At the PBE level, KVO3 (potassium metavanadate) in Pbcm, No. 57 shows a volume per atom of 16.8 Å^3/atom. In experiments on it, the volume is 15.87 Å³/atom (diffraction).
At the r²SCAN+rVV10 level, VCs3As2 in C2/c, No. 15 shows a calculated bandgap energy of 0.00 eV.
At the HSE06 level, HgCsCl in P63/mmc, No. 194 shows a calculated direct band gap of 2.71 eV.
At the r²SCAN+U level, NiCsI3 in Pm-3m, No. 221 shows a crystallographic density Dx of 5.24 g/cm3 and a decomposition energy (negative if stable) of 87 meV atom⁻¹.
At the r2SCAN level, WVB in Pnma, No. 62 shows a total magnetic moment per atom of 0.00 μB/atom.
According to r2SCAN, gamma-lithium thiophosphate has a shear elastic modulus of 14.7 GPa and a Young's modulus of 38 GPa. Experimentally, Li3PS4 (amorphous) has a Young's modulus of 17 GPa (75Li2S-25P2S5 glass, approximate, compression stress-strain curve).
According to r²SCAN+U, Mn2F5 in P21, No. 4 has an E_form of -2.85 eV/atom.
According to r2SCAN, Rh4ZrY3 in P4/mmm, No. 123 has a volume per atom of 19.4 Å^3/atom.
According to PBE, Ru3Zr3P2S in P-62m, No. 189 has an E_form of -1.03 eV/atom.
According to r²SCAN+U, KMnCl4 in Aea2 has a crystallographic density Dx of 2.10 g/cm3 and a decomposition energy (negative if stable) of 73 meV atom⁻¹.
According to r2SCAN, Gd2Ni2In in Cmmm has a shear elastic modulus of 35 GPa and a Young's modulus of 92 GPa.
At the HSEsol level, Y2GeCl2 in P-3m1 shows a total magnetic moment per atom of 0.00 μB/atom.
According to r2SCAN, Mg2LaLi in Fm-3m, No. 225 has an E_form of -0.03 eV/atom.
According to r²SCAN+rVV10, PtK2I4 in P4/mmm, No. 123 has a total magnetic moment per atom of 0.00 μB/atom.
According to PBE, GaCoNd in Pnma, No. 62 has a shear elastic modulus of 37.6 GPa and a Young's modulus of 98 GPa.
According to PBE, RhTiAs in Pnma, No. 62 has a total magnetic moment per atom of 0.00 μB/atom.
At the HSE06 level, AlLuGd2S6 in P21/c, No. 14 shows a bandgap calculated with the HSE06 hybrid functional of 2.95 eV.
According to r2SCAN, TiNa2O3 in Cmc21, No. 36 has a total magnetic moment per atom of 0.00 μB/atom.
According to r2SCAN, SnMnBaP2 in Cmcm, No. 63 has a volume per atom of 25.4 Å^3/atom.
At the r²SCAN+rVV10 level, TeOF2 in Pnma, No. 62 shows a volume per atom of 13.8 Å^3/atom. When TeOF2 (P21) is measured, the volume is 15.07 Å³/atom (diffraction).
According to HSE06, TaSF3 in Immm, No. 71 has a calculated bandgap energy of 2.69 eV.
At the r2SCAN level, Mo5SiC4 in P-6m2, No. 187 shows a crystallographic density Dx of 8.24 g/cm3, a decomposition energy (negative if stable) of 115 meV atom⁻¹, an E_coh per atom of 6.43 eV/atom and a DOS(EF) of 0.45 per eV per atom.
At the r²SCAN+U level, FeGe3O8 in Cmmm, No. 65 shows an E_form of -1.73 eV/atom.
At the r²SCAN+U level, V2BeO6 in I4122, No. 98 (spin polarisation off) shows a volume per atom of 30.1 Å^3/atom.
At the r²SCANh level, 4H-zinc sulphide shows a calculated direct band gap of 3.41 eV, a crystallographic density Dx of 4.13 g/cm3 and a decomposition energy (negative if stable) of -619 meV atom⁻¹. Experimentally, ZnS (P63mc) has a band gap of 3.85 eV (4H). Experimentally, ZnS (wurtzite, P63mc) has a density of 4 g/cm³ (specific gravity).
At the r2SCAN level, Sn2Pt2Ce in P21/m, No. 11 shows a crystallographic density Dx of 11.31 g/cm3, a decomposition energy (negative if stable) of -15 meV atom⁻¹, an E_coh per atom of 5.30 eV/atom and a DOS(EF) of 0.54 per eV per atom.
At the r²SCAN, at 300 K with vibrations level, InNdLi2 in Fm-3m, No. 225 shows an equilibrium volume at room temperature (r2SCAN + phonons) of 21.81 Å^3/atom.
At the r2SCAN level, In3Ni4Mg2 in R-3m, No. 166 shows a crystallographic density Dx of 7.32 g/cm3, a decomposition energy (negative if stable) of 12 meV atom⁻¹, an E_coh per atom of 3.45 eV/atom and a DOS(EF) of 0.46 per eV per atom.
According to r2SCAN, CaCoC2H in Amm2, No. 38 has a volume per atom of 10.1 Å^3/atom.
According to HSE06, CsPaF6 in P-31c has a calculated direct band gap of 6.81 eV.
According to PBE, beta-magnesium arsenide has a crystallographic density Dx of 3.42 g/cm3 and an E_coh per atom of 2.70 eV/atom. Experimentally, Mg3As2 (phase not stated) has a density of 3.148 g/cm³ (298 K, cubic).
According to r2SCAN, Bi2O3 (bismuth(III) oxide) in P-421c, No. 114 has an ε_elec from r2SCAN of 5.72.